Computed values

the (301) tetragonal Ba3Sn2 surface (P4/mbm) was studied in r²SCAN+rVV10, where its surface energy per unit area equals 0.59 J/m2.

Within Boltzmann equation in r²SCAN, rhombohedral Mo2O3 (R-3c) (remark: without scattering by electrons) is found to have an anisotropy factor κ_lat(max)/κ_lat(min) at T = 300 K from the BTE with the r2SCAN meta-GGA of 1.41, a smallest principal value of the lattice thermal conductivity tensor at 300 K calculated with the r²SCAN functional of 34.46 W m-1 K-1 and an average lattice thermal conductivity at 300 K from the Boltzmann transport equation with r2SCAN of 39.13 W m-1 K-1.

tetragonal Li4Pd3 (I4/mmm) was studied in r²SCAN, for the best-conducting or the mean polarisation, where its lowest plasmon energy for the most conductive or the average polarisation equals 7.23 eV.

the (112) tetragonal FeIn3 surface (P4_2/mnm) was studied in r2SCAN meta-GGA, where its surface energy per unit area equals 0.77 J/m2.

orthorhombic NaTa3O8 (Ibam) was studied in r2SCAN meta-GGA, where its compression modulus equals 216 GPa.

Within HSEsol, monoclinic Mg2Cd2TeSe3 (C2) is found to have a ΔE_f of -0.99 eV per atom.

Within r²SCAN+U+rVV10, monoclinic NaMn3Br8 (C2/m) is found to have a magnetic moment per atom of 1.17 μB per atom.

Within TASK, tetragonal Li6Si2O7 (P-42_1m) is found to have a computed TASK lowest direct band gap minus fundamental band gap of 0.17 eV.

orthorhombic Sc3PS2 (Immm) was studied in r2SCAN meta-GGA, where its ρ(300 K) for 8 nm × 8 nm wire (r2SCAN, SOC-corrected where applicable) equals 24.6 μΩ-cm, its τ_Drude (300 K, r2SCAN, SOC-corrected where applicable) equals 9.8 fs, its phonon-limited resistivity at 77 K from the Ziman formula (r2SCAN, including any spin-orbit correction) equals 1.93 μΩ-cm, its plasma frequency ω_p (r²SCAN, with any spin-orbit correction) equals 5.17 eV, its phonon-limited TCR at 300 K (r2SCAN, including any SOC correction) equals 0.388 % per K and its maximum-to-minimum directional resistivity ratio from r2SCAN with any spin-orbit coupling correction equals 1.51.

rhombohedral HoAl3(BO3)4 (R32) was studied in HSE06 hybrid DFT, where its cell volume per atom equals 8.9 A^3/atom. As measured, HoAl3(BO3)4 (R32) has a volume of 9.00 Å³/atom (100 K, diffraction).

cubic TaRu3 (Pm-3m) was studied in r2SCAN meta-GGA, where its compression modulus equals 299 GPa.

Gd2Zr2O7 (Fd-3m) was studied in Boltzmann equation in r²SCAN, where its mean relative phonon linewidth at 300 K (BTE, r2SCAN) equals 11.73 %.

Within r²SCAN, for the best-conducting or the mean polarisation, tetragonal Nb2RuB2 (P4/mnc) (remark: above a zero of ε1 at 1.10 eV that is too damped to count) is found to have a lowest plasmon energy for the most conductive or the average polarisation of 23.57 eV.

monoclinic ScNb4C4 (C2/m) was studied in r2SCAN meta-GGA, where its elastic shear modulus equals 148 GPa and its modulus of elasticity in tension equals 365 GPa.

Within Ziman's formula (on r²SCAN's electron-phonon coupling, with PBEsol's spin-orbit correction), orthorhombic Sc2HfN2 (Immm) is found to have a phonon-limited TCR at 300 K (r2SCAN, including any SOC correction) of 0.445 % per K.

Within r²SCAN with the coupling to phonons, Ca3Cu4Si4 (Immm) is found to have a Sommerfeld constant γ from r2SCAN of 13.16 mJ/(mol K²).

Within r2SCAN meta-GGA, the (111) surface of Sr2AuSb (Fm-3m) is found to have a surface energy per unit area of 0.51 J/m2.

Within Boltzmann equation in r²SCAN, hexagonal Cs2SnGe3O9 (P6_3/m) is found to have a coherence fraction κ_C/(κ_P + κ_C) at 300 K from r2SCAN BTE calculations of 22.77 %, an anisotropy factor κ_lat(max)/κ_lat(min) at T = 300 K from the BTE with the r2SCAN meta-GGA of 1.43, a smallest principal value of the lattice thermal conductivity tensor at 300 K from the Boltzmann transport equation with r²SCAN of 1.65 W m-1 K-1, a mean relative phonon linewidth at 300 K (BTE, r2SCAN) of 3.33 % and a κ_l,avg at T = 300 K (r²SCAN) of 1.89 W m-1 K-1.

monoclinic LiZn2F5 (C2/c) was studied in r2SCAN meta-GGA, where its compression modulus equals 74 GPa.

Within HSE06 hybrid DFT, hexagonal SrAl(BO3)F2 (P-62c) is found to have a computed E_g^dir of 8.30 eV.

Within r²SCANh, B1 YN is found to have a magnetic moment per atom of 0.00 μB per atom.

BiScO4 (P2/c) was studied in G0W0 with spin-orbit coupling, where its computed band gap E_g equals 2.98 eV.

The (10-10) surface of Zr6MnBi2 (P-62m) was studied in r²SCAN+rVV10, where its surface energy per unit area equals 1.45 J/m2.

tetragonal BeCdGe2P4 (I-4) was studied in HSE06 hybrid DFT, where its computed band gap E_g equals 1.72 eV.

Within DD-RSH-CAM with spin-orbit coupling, cubic Hg3BeTe4 (P-43m) is found to have a computed band gap E_g of 0.81 eV.

Within AMSET without the carriers' screening of phonons (r²SCAN's bands fitted to HSE06's, with spin-orbit coupling), monoclinic Cu2ZnSiSe2S2 (C2) is found to have a relative contribution of polar optical phonons to hole scattering in the pure crystal at 300 K of 98 %, a thermoelectric power factor (PF) anisotropy ratio, best/worst axis, with hole doping optimized for the best axis (AMSET, T = 300 K) of 1.1, a peak thermoelectric power factor (PF) for holes along the most favorable axis calculated with AMSET at 300 K of 9.5 μW/(cm K²), a hole conductivity σ_p from AMSET (10¹⁹ holes/cm³, 300 K) of 46 S/cm and an AMSET-calculated mobility at 300 K for a hole concentration of 10¹⁹ cm⁻³ of 29 cm² V⁻¹ s⁻¹.

orthorhombic SrGa2Te4 (Cccm) was studied in r²SCAN+rVV10, where its cell volume per atom equals 32.8 A^3/atom. Experiment gives SrGa2Te4 (Cccm) a volume of 32.54 Å³/atom (diffraction).

Ca2Ge3O8 (C2/m) was studied in Boltzmann equation in r²SCAN, where its coherence fraction κ_C/(κ_P + κ_C) at 300 K from r2SCAN BTE calculations equals 6.42 %, its anisotropy factor κ_lat(max)/κ_lat(min) at T = 300 K from the BTE with the r2SCAN meta-GGA equals 1.65, its smallest principal value of the lattice thermal conductivity tensor at 300 K calculated with the r²SCAN functional equals 6.06 W m-1 K-1, its mean relative phonon linewidth at 300 K (BTE, r2SCAN) equals 2.50 % and its average lattice thermal conductivity at 300 K from the Boltzmann transport equation with r2SCAN equals 7.55 W m-1 K-1.

Within r2SCAN meta-GGA, rhombohedral Li2AgGa2 (R-3m) is found to have a calculated density of 5.64 g/cm³, an E_compound − E_competing phases of 78 meV/atom, an E_coh of 2.57 eV per atom and a DOS at E_F of 0.20 per eV per atom.

Within r2SCAN meta-GGA, YPO4 (P6422) is found to have a ΔE_f of -3.25 eV per atom.

tetragonal Cd3BeSe4 (I-42m) was studied in r2SCAN meta-GGA, where its percentage of the positive CTE contribution offset by negative-Grüneisen modes at 300 K (r2SCAN) equals 22 %, its mean linear thermal expansion coefficient at 300 K within the full quasi-harmonic approximation (r2SCAN) equals 6.9 ×10⁻⁶ K⁻¹ and its absolute deviation of the average CLTE at 300 K from 17 × 10⁻⁶/K, calculated with r²SCAN equals 10.3 ×10⁻⁶ K⁻¹.

Within AMSET without the carriers' screening of phonons (r²SCAN's bands fitted to HSE06's, with spin-orbit coupling), chalcopyrite LiInTe2 is found to have an AMSET electron drift mobility at T = 600 K of 35 cm² V⁻¹ s⁻¹, a peak n-type thermoelectric power factor S²σ at 600 K from AMSET of 6.1 μW/(cm K²), an AMSET thermopower at n = 10¹⁹ cm⁻³ and T = 600 K of -272 uV/K, a maximum n-type thermoelectric figure of merit at 600 K for an assumed κ_L of 0.24, a μ_e (AMSET, 600 K, second-best axis) of 39 cm² V⁻¹ s⁻¹ and an inverse electron lifetime due to polar phonons in the impurity-free crystal at 600 K of 121.6 per ps.